Crystal & Symmetry & System & experiment & Theory & Cell volume per atom [Å³ per atom] \\
\hline
Mo10Ge3Si3 & Fmm2 & -0.8% strain applied along the [100] axis & - & PBE & 14.7 \\
CsPbCl3 (cesium lead chloride) & Pnma & - & CsPbCl3 (Pm-3m): volume = 35.22 Å³/atom (diffraction) & PBE+D3 & 35.2 \\
In6GaTe6Se & R3m & +1% (0001) biaxial strain & - & PBEsol & 28.1 \\
HfN & P63/mmc & at 15 GPa & HfN (Fm-3m) at ambient pressure: volume = 11.53 Å³/atom (diffraction) & PBE & 11.0 \\
MgCuP & Pnma & - & - & PET-MAD-S 1.6 (machine-learned potential) & 14.7 \\
B2NP & P3m1 & - & - & AM05 & 8.7 \\
SrAl2HfO6 (strontium aluminum hafnium oxide) & P4/mmm & - & - & PBEsol & 10.0 \\
EuBi2O4Br & P4/mmm & +2.4% (001) biaxial strain & unstrained EuBi2O4Br (P4/mmm): volume = 17.46 Å³/atom (diffraction) & PBE & 18.9 \\
NiCdGa4Bi4 intermetallic & C222 & 4.5 GPa & - & PBEsol & 22.3 \\
Zr2N & P42/mnm & +2.4% uniaxial strain along [001] & - & PET-OMAD-S (machine-learned potential) & 15.9 \\
Mo4Se3S5 & Cm & -1.2% biaxial strain in the (100) plane & - & PBE+D3(BJ) & 17.9 \\
bcc Co & - & - & Co (Fm-3m): volume = 11.17 Å³/atom (diffraction) & PBE & 11.2 \\
AgLiTa2S6 (silver lithium tantalum sulfide) & Cmmm & 1.5 GPa & - & PET-OMAD-S (machine-learned potential) & 19.3 \\
Ga3PAs2 & I-4m2 & - & - & PBE & 23.1 \\
CoTi2 intermetallic & Fm-3m & - & CoTi2 (Fd-3m): volume = 12.70 Å³/atom (diffraction) & WC & 15.7 \\
KTl2VF6 (potassium thallium vanadium fluoride) & P-1 & - & - & PBE+U & 18.6 \\